First-principles data

1. Hf2Ti2TaN5 (Imm2): DFT-LDA (remark: doubtful: it includes the strain energy of another functional's geometry) heat of formation -2.01 eV atom⁻¹
2. KBBF (KBe2BO3F2) (R32): GGA-PBE average volume per atom 12.4 Å³/atom; vs expt.: volume = 11.78 Å³/atom (diffraction)
3. 4H-SiC, initialized in the P63mc phase: PET-MAD-S 1.6 (machine-learned potential) heat of formation -0.34 eV atom⁻¹; vs expt.: formation enthalpy = -66.6 kJ/mol, or -0.345 eV/atom (4H)
4. AgCuO (Cmme): GGA-PBEsol (remark: doubtful) b 7.560 Å, lattice constant c 3.917 Å
5. Cs4SeS4 (P-43m), biaxially strained by +1.5% in the (111) plane: GGA-PBEsol (remark: without LO-TO splitting) highest-frequency Γ mode without LO–TO splitting 278 cm^-1
6. InBNSb (P3m1): GGA-PBEsol compression modulus 97 GPa
7. HfTa2WC4 (R3m): rVV10 (remark: doubtful: it includes the strain energy of another functional's geometry) heat of formation -0.47 eV atom⁻¹
8. CdMg2ZnS3Se (Cm): GGA-PBEsol average volume per atom 23.0 Å³/atom
9. ZrTi4N5 (I4/m): GGA-PBE density of states within about 0.2 eV of the Fermi energy 0.427 states/eV per atom
10. CuAuSn (I4/mmm), biaxially strained by -4.5% in the (110) plane: PET-MAD-S 1.6 (machine-learned potential) strain energy per atom 30.78 meV per atom, average in-plane normal stress (+ tensile, − compressive) -5.699 GPa
11. LaScO3 (P3m1), same cell size and shape as LaLuO3: WC calculated bandgap 3.42 eV; vs expt.: unstrained LaScO3 (Pnma): band gap = 6.0 eV (onset of optical conductivity)
12. InS (P-6m2), same cell size and shape as InSe: HSE06@PBE calculated bandgap 1.03 eV; vs expt.: unstrained InS (orthorhombic, Pnnm): band gap = 1.9 eV
13. LaLi (Pm-3m): DFT-LDA average volume per atom 26.3 Å³/atom
14. Al2NP (P3m1), +0.75% biaxial strain in the (0001) plane: GGA-PBEsol calculated bandgap 0.00 eV
15. Al4Sb3P (P-43m): GGA-PBE calculated bandgap 0.93 eV
16. Sn2PbSi (R3m): RPBE (remark: without LO-TO splitting) highest-frequency Γ mode without LO–TO splitting 292 cm^-1
17. Hf2ZrSSe5 (P3m1), biaxially strained by +0.8% in the (0001) plane: HSE calculated direct band gap 1.657 eV
18. body-centered cubic Ta: EAM (force field) average volume per atom 18.0 Å³/atom; vs expt.: volume = 18.01 Å³/atom (diffraction)
19. AgCu7O4 (R-3m): GGA-PBE reciprocal of the direction-averaged inverse hole effective mass 0.493 mₑ
20. 3R-CuLaO2: optB88-vdW calculated direct band gap 2.769 eV
21. hexagonal WO3 (P6/mmm), -1.6% uniaxial strain along [0001]: PET-OMAD-S (machine-learned potential) strain energy per atom 7.204 meV per atom, stress along the uniaxial loading direction (positive for tension) -9.836 GPa
22. TaC (F-43m): GGA-PBE average volume per atom 14.0 Å³/atom; vs expt.: TaC (Fm-3m): volume = 11.04 Å³/atom (diffraction)
23. HfTi3CN (Amm2), -3% uniaxial strain along [100]: GGA-PBE average volume per atom 13.4 Å³/atom
24. Cd5Pb3Te8 (Cm), same cell size and shape as Cd5Hg3Te8: GGA-PBE average nearest-neighbor distance 2.882 Å, Pb-site bond length averaged over the 4 nearest neighbours 3.130 Å